In₂Se₃S₂ (Cm, #8) / HSE06 / compression modulus 19 GPa
VLiBr₄ (P2/m, #10), spins up-up-down / r2SCAN+rVV10 / net spin moment 0.11 μ_B/atom
IrCuO4 (I41md) / PET-OMat-S (machine-learned potential) / stiffness matrix element C44 47.73 GPa / isotropic Poisson ratio (VRH) 0.357 / longitudinal sound velocity v_l (polycrystalline) 5.597 km s⁻¹ / v_t (polycrystal) 2.640 km s⁻¹ / Debye temperature from elastic constants 403.1 K
RhKCsF₆ (P3m1, #156), +4.5% shear strain between [0001] and [1-100] / PET-OMat-S (machine-learned potential) (remark: doubtful: it relaxed to a cell whose proportions differ from the given one's by over 8%) / elastic strain energy 0.770 meV/atom / stress in shear 0.274 GPa
CdGeAs₂ (P4̄m2, #115) / PET-OMat-S (machine-learned potential) / compression modulus 50 GPa [experiment: CdGeAs2 (I-42d): bulk modulus = 69.7 GPa]
InB₂N₃ (P6₃/m, #176), at 1 GPa / LDA / electron effective mass 0.27 m_0
Pb₃S₂Te (C2/m, #12), C2/m order / r2SCAN / formation energy from the elements -0.59 eV atom⁻¹
GaNaSb (C2/m, #12) / PBEsol / formation energy from the elements -0.25 eV atom⁻¹
PtHf₂S₄Te₂ (P3m1, #156), on the lattice of Hf2ZrS4Te2 / r2SCAN+D3(BJ) / mean nearest-neighbour distance 2.575 angstrom / mean bond length between the Pt site and its 3 nearest neighbours 2.474 angstrom
PbIr₂B₂ (I4/mmm, #139) / SCAN (remark: doubtful) / average DOS within approximately ±0.2 eV of the Fermi level 0.449 states/eV per atom
ZnIr₄Co (P4/mmm, #123), on the lattice of CoPt4Zn / vdW-DF2 / net spin moment 0.24 μ_B/atom
LiSrAs (P6₃/mmc, #194) / HSE06 / average volume per atom 23.7 Å³/atom [experiment: LiSrAs (Pnma): volume = 23.13 Å³/atom (295 K, diffraction)]